* lithium tin nitride (Li₂SnN₂) in P3̄m1, trigonal: PBE0@PBE theoretical lowest direct bandgap 3.731 eV
* CuInP₂Se₆ (CIPSe) in P3̄1c, trigonal, 2D sheet, 1 ML: PBE+D3 theoretical lowest direct bandgap 0.618 eV
* ε-InSe in P-6m2, sheet, 2 layers: vdW-DF2 theoretical lowest direct bandgap 1.098 eV [lab value: InSe (P-6m2): optical gap 1.9 eV (film, 2 layers, 300 K, photoluminescence)]
* α-lead fluoride, (001) slab, 11.5 Å thick film: HSE06@PBE theoretical lowest direct bandgap 5.856 eV [lab value: bulk PbF2 (CaF2 type, Fm-3m): band gap 5.0 eV (approximate)]
* GeSe₂ (germanium diselenide) in Fdd2, orthorhombic: DFT-PBE theoretical lowest direct bandgap 1.550 eV [lab value: GeSe2 (P21/c): band gap 2.74 eV (at an unstated temperature)]
* mercury zinc fluoride (HgZnF₄), (100)-oriented film, film thickness ca. 10 Å, Miller indices {110} referred to the underlying tetragonal lattice: HSE06@PBE theoretical lowest direct bandgap 3.748 eV
* S3 Se1 Sn2 in P2₁/m, monoclinic: DFT-r2SCAN theoretical lowest direct bandgap 1.267 eV
* GaP in R-3m, (0001) surface, 6.4 Å film: WC theoretical lowest direct bandgap 2.064 eV [lab value: bulk GaP (F-43m): smallest direct gap 2.9 eV (300 K)]